Ta<sub>3</sub>Ag in Cmmm (P = 8 GPa) was studied in DFT-r2SCAN, where its density of states within about 0.2 eV of the Fermi level equals 0.754 states/eV per atom, its mean Fermi velocity equals 4.225 10⁵ m/s, its shear modulus (Hill average) equals 66.28 GPa, its Young's modulus (Hill average) equals 179.9 GPa, its Poisson's ratio (Hill average) equals 0.357 and its longitudinal speed of sound in a polycrystal equals 4.338 km/s.
C<sub>20</sub>H<sub>28</sub>O<sub>4</sub> in P-1 was studied in r2SCAN+D3(BJ), where its energy of formation equals -0.2 eV per atom.
alpha-PbO2-type SnO2 in Pbcn (-3% biaxial strain in the (100) plane) was studied in rigid-ion Morse (force field), where its volume equals 12 Å³ per atom. When unstrained SnO2 (P42/mnm) is measured, the volume is 11.91 Å³/atom (diffraction).
Within DFT-PBEsol, Cu<sub>4</sub>Hf<sub>2</sub>Te<sub>5</sub>S in Cm (remark: doubtful: the gap is so narrow that the bands may be crossed or inverted) is found to have a calculated smallest direct gap of 0.259 eV.
C<sub>28</sub>H<sub>30</sub>O<sub>2</sub>S<sub>2</sub> in P-1 was studied in rVV10, where its volume equals 9 Å³ per atom. Measurements on it find a volume of 9.95 Å³/atom (293 K, diffraction).
Within vdW-DF2, MnZnCr3AlSe8 in R3m is found to have a net moment of 1.0 μB per atom.
Within PBEsol+SOC, USb<sub>2</sub> (uranium diantimonide) in P4/nmm (remark: not the ground state) is found to have a density of states within about 0.2 eV of the Fermi level of 1.930 states/eV per atom, a largest spin moment on one atom of 1.342 μB and a largest orbital moment on one atom, in size of 2.423 μB. Experiment gives it an ordered moment of 1.9 μB (single crystal, for U, elastic neutron scattering).
Within PET-OMat-S (machine-learned potential), Mn<sub>2</sub>Ga<sub>3</sub> in P-3m1 is found to have an elastic constant C44 of 43.07 GPa, a Poisson's ratio (Hill average) of 0.264, a longitudinal speed of sound in a polycrystal of 4.758 km/s, a transverse speed of sound in a polycrystal of 2.695 km/s and an elastic Debye temperature of 357.5 K.
Within DFT-HSE06, Bi1 Cs2 I6 In1 in R3 is found to have a mean electron mass of 0.14 electron masses.
C<sub>18</sub>H<sub>10</sub>F<sub>3</sub>NO<sub>6</sub>S<sub>4</sub> in P-1 (P = 2 GPa) was studied in optPBE-vdW, where its calculated smallest direct gap equals 0.932 eV.
CsMg<sub>3</sub>ZnPAs<sub>2</sub> in Pmm2 ((010) plane strained biaxially by -1%) was studied in GW (G0W0 from r2SCAN), where its onset of strong absorption (10 per μm) equals 3.167 eV, its reflectance at 589 nm equals 24.48 %, its refractive index at 589 nm equals 2.958, its extinction coefficient at 589 nm equals 0.043, its refractive index at 193 nm equals 1.466 and its extinction coefficient at 193 nm equals 2.337.
Within DFT-r2SCAN, TaN in P63/mmc is found to have a density of states within about 0.2 eV of the Fermi level of 0.155 states/eV per atom.